formula, space group, system, theory, volume [Å³/atom], lab value
CdZn3Te4, #38, under uniaxial strain of +1.6% in the [001] direction, PET-MAD-S 1.6 (machine-learned potential), 30.2, -
Na2O, #224, -, DFT (PBEsol), 20.8, Na2O (Fm-3m): volume 14.25 Å³/atom (diffraction)
CdMgSSe, #25, -, PET-MAD-S 1.6 (machine-learned potential), 25.7, -
Ta2Mo2O11, #166, under 8 GPa pressure, DFT-LDA, 12.5, -
KLaNb2O6, #123, -, DFT (PBEsol), 12.9, -
HfN, #194, -, DFT (PBE), 11.7, HfN (Fm-3m): volume 11.53 Å³/atom (diffraction)
Ba2ZrSnO6, #123, under 12 GPa pressure, DFT (PBE), 13.9, -
InGa2Al2As5, #44, -, DFT (PBE), 24.7, -